DFT results

At the evGW0 from r2SCAN level, wurtsalt ZnZrN2 (space group P3m1, No. 156) shows a least direct gap by evGW0 of 3.98 eV.

At the r2SCAN+rVV10 level, defect chalcopyrite HgAl2Se4 shows a bulk modulus of 41 GPa. Measurements on HgAl2Se4 (I-4) find a bulk modulus of 66 GPa (defect chalcopyrite).

According to r2SCAN, a (201)-oriented surface of monoclinic LaPt2Al3 (space group C2/m, No. 12) has a surface energy of 1.35 J/m².

At the r2SCAN level, La2In3Sn3 (space group P4mm) shows a density of 7.38 g/cm³, an energy above competing phases of 2 meV/atom, a cohesive energy of 3.70 eV/atom and a states at Fermi level of 0.52 per eV per atom.

According to RPBE, a (10-10)-oriented surface of hexagonal Rb3Mo15Se17 (space group P63/m, No. 176) has an adsorption energy of CO by RPBE of -1.04 eV.

According to r2SCAN, NaCl-type gadolinium monotelluride has a magnetic moment of 0.00 μB per atom.

According to r2SCAN, orthorhombic SnSb2O6 (space group Pnma, No. 62) (no spin) has a calculated least direct gap of 1.86 eV.

According to r2SCAN, rhombohedral CuAlO2 (copper aluminum oxide) (space group R-3m, No. 166) (no spin) has a volume of 9.2 Å³ per atom. When CuAlO2 (R-3m) is measured, the volume is 10.04 Å³/atom (diffraction).

At the r2SCAN+rVV10 level, a (010)-oriented surface of orthorhombic ordered Hf0.5Ti1.5N (space group Amm2, No. 38) shows a surface energy of 2.61 J/m².

According to r2SCAN, LaNi5Ge3 (space group Cmcm) has a density of 8.08 g/cm³, an energy above competing phases of -20 meV/atom, a cohesive energy of 4.83 eV/atom and a states at Fermi level of 0.54 per eV per atom.

At the r2SCAN level, a neutral O monovacancy in orthorhombic NaAg3O2 (space group Ibam, No. 72) shows a change of the net moment by a vacancy of 0.00 μB.

At the HSE06 level, clinopyroxene CaZnGe2O6 (space group C2/c, No. 15) shows a calculated least direct gap of 4.70 eV, a density of 4.76 g/cm³ and an energy above competing phases of 18 meV/atom.

According to HSE06, rhombohedral Sc2Zr5O13 (space group R3, No. 146) has a calculated band gap of 5.45 eV.

According to r2SCAN, a (100)-oriented surface of cubic YZr3O (space group Pm-3m, No. 221) has a surface energy of 1.25 J/m².

According to r2SCAN, tetragonal sodium thiophosphate (space group P-421c, No. 114) has a density of 2.22 g/cm³, an energy above competing phases of -46 meV/atom and a cohesive energy of 3.36 eV/atom. When Na3PS4 (cubic, I-43m) is measured, the density is 2.2 g/cm³ (approximate value).

According to r2SCAN, spinel CdGa2O4 (space group Fd-3m) has a bulk modulus of 182 GPa.

According to HSE06, trigonal CaAs2O6 (space group P-31m, No. 162) has a calculated band gap of 5.78 eV.

According to r2SCAN, monoclinic Li2VO3 (space group C2/m, No. 12) (element: O) has an energy of a vacancy of O in a face of 4.41 eV.

At the the RPA on parting layers (on PBEsol's orbitals, with r2SCAN+rVV10's spacing and relaxation) level, LuScO2I2 (space group Pmm2) shows an exfoliation energy by the RPA of 9.9 meV/Å².

At the r2SCAN level, tetragonal AgCuHgSiS4 (space group I-4, No. 82) shows a shear modulus of 22 GPa and a Young's modulus of 61 GPa.

According to r2SCAN, a (201)-oriented surface of orthorhombic La3AuO (space group Pnma, No. 62) has a work function of 2.70 eV.

According to r2SCAN+rVV10, the (321) surface of TlGaTe2 (space group I4/mcm) has a surface energy of 0.37 J/m².

According to r2SCAN, a (001)-oriented surface of orthorhombic Y2Ir2Ge (space group Immm, No. 71) has a surface energy of 1.19 J/m².

At the r2SCAN level, rhombohedral Al2Ti5N3 (space group R-3m, No. 166) shows a volume of 12.3 Å³ per atom.